First-principles data

CH4N2O [P21212], at 0.5 GPa by vdW-DF3-opt2 → volume 7.8 Å³ per atom
tetragonal lead strontium titanium oxide (PbSrTi$_2$O$_6$) [P4/mmm], pressure: 2 GPa by DFT (PBEsol) → volume 11.8 Å³ per atom
CF4 [C2/c] by PET-MAD-S 1.6+D3(BJ) (machine-learned potential) → volume 11.8 Å³ per atom; vs experiment: volume = 13.28 Å³/atom (diffraction)
Ba2InBiO6 [Fm-3m] by MS0 → volume 15.4 Å³ per atom